At the rev-vdW-DF2 level, GeBiSb3Te7 in P3m1, trigonal ((0001) plane strained biaxially by +1.5%) shows a volume of 32.5 Å3/atom. According to DFT (PBEsol), TaVN2 in P4/mmm, tetragonal (P = 5 GPa) has a volume of 9.5 Å3/atom. At the PET-MAD-S 1.6 (machine-learned potential) level, c-HfO2 shows a volume of 10.8 Å3/atom. When it is measured, the volume is 11.15 Å³/atom (diffraction). According to SevenNet-l3i5+D3(BJ) (machine-learned potential), rock-salt ZnO in Fm-3m, cubic (under uniaxial strain of +2% in the [110] direction) has a volume of 10.0 Å3/atom. In the lab, unstrained ZnO (P63mc) shows a volume of 11.90 Å³/atom (293 K, diffraction).